First-principles data

PBE run on monoclinic BaZrFe4P4 (space group C2/m) finished: E_form = -0.66 eV atom⁻¹
r2SCAN run on monoclinic SnNbVS6 (space group Cm) finished: calculated band gap = 0.00 eV
HSE06 run on monoclinic ordered Hf0.5Zr0.5O2 (space group P21/c) finished: calculated band gap = 5.39 eV
PBEsol run on (110) GaP surface, film thickness 11.7 Å finished: ionisation energy = 5.35 eV [measured: ionisation energy = 6.01 eV ((110) face)]
r2SCAN run on hexagonal GaSe (space group P63/mmc) finished: DOS within ~0.2 eV of EF = 0.284 states/eV per atom
PBE run on tetragonal ordered Ge0.5Si0.5S2 (space group I-4) finished: cell parameter a = 5.725 Å, c lattice constant = 8.903 Å
r2SCAN run on (100) orthorhombic PbCaH4 surface (space group Pmn21), film thickness 9.0 Å finished: E_surf = 0.27 J/m2
PBEsol run on TiCrBr3Cl3, 2D form finished: E_form = -1.31 eV atom⁻¹